First-principles data

PET-OMAD-S (machine-learned potential) gives InBSb2 (R3m) a volume of 25.1 Å³ per atom.
In experiments on InNaTe2 (I4/mcm), the volume is 31.53 Å³/atom (diffraction). PET-MAD-S 1.6 (machine-learned potential) predicts that InNaTe2 (I4/mcm) has a volume of 31.4 Å³ per atom.
PBEsol predicts that ordered ZnS0.25Se0.25Te0.5 (R3m) has a volume of 24.3 Å³ per atom.
PBEsol predicts that WTa5Cr2N8 (C2/m) (no spin) has a volume of 9.9 Å³ per atom.
MEAM (force field) gives Ni6CoMn (P4/mmm) (+2% [001] uniaxial strain) a volume of 11.2 Å³ per atom.
SevenNet-l3i5 (machine-learned potential) predicts that GeBiGaSe4 (I-4m2) (at 2 GPa) has a volume of 24.6 Å³ per atom.
r²SCAN+rVV10 predicts that ordered Sn0.25Ge0.25Si0.5O2 (C2) (+0.8% [100] uniaxial strain) has a volume of 14.2 Å³ per atom.
SevenNet-l3i5 (machine-learned potential) predicts that GeCO4 (Cc) has a volume of 11.5 Å³ per atom.
Experiment gives unstrained PtS (P42/mmc) a volume of 18.36 Å³/atom (diffraction). PBEsol gives PtS (P42/mmc) (-1% biaxial strain in the (001) plane) a volume of 18.1 Å³ per atom.
MACE-MPA-0 (machine-learned potential) predicts that MgSiAs2 (P3m1) has a volume of 25.2 Å³ per atom.
SevenNet-l3i5 (machine-learned potential) predicts that ordered Hf0.5Zr0.5WSi (P-62m) has a volume of 16.7 Å³ per atom.
MACE-MPA-0+D3(BJ) (machine-learned potential) predicts that AlSc3YN5 (R3m) has a volume of 11.2 Å³ per atom.
PET-OMAD-S (machine-learned potential) predicts that Ti4Al2CN (P-3m1) (-3.6% biaxial strain in the (10-10) plane) has a volume of 12.5 Å³ per atom.
PBEsol predicts that Ru6LaLuSi4 (P6/mmm) (at 3 GPa) has a volume of 15.7 Å³ per atom.
PBEsol predicts that ReThB4 (Cmmm) (+1% (001) biaxial strain) has a volume of 11.1 Å³ per atom.
SevenNet-0 (machine-learned potential) gives YPrO2F2 (R3m) a volume of 14.6 Å³ per atom.
PBE+D4 predicts that ordered In0.125Ga0.875P0.125As0.875 (Cm) has a volume of 23.3 Å³ per atom.
PBEsol predicts that Ni4MnCo2Fe (P-4m2) has a volume of 10.7 Å³ per atom.
PBEsol gives Zn5S4Se (R3m) a volume of 19.8 Å³ per atom.
PBE gives SnRuSr2O6 (P4/mcc) a volume of 13.2 Å³ per atom.
PBE+U gives Cu3V2MnO6 (C2/m) a volume of 12.0 Å³ per atom.
Measurements on Nb2MgBa3O9 (P-3m1) find a volume of 13.65 Å³/atom (diffraction). PBE predicts that Nb2MgBa3O9 (P-3m1) has a volume of 14.0 Å³ per atom.
GFN1-xTB (tight binding) gives Al5GaPAs5 (P3m1) a volume of 17.3 Å³ per atom.
PBEsol gives Zr2HfSiO8 (I-4) a volume of 10.5 Å³ per atom.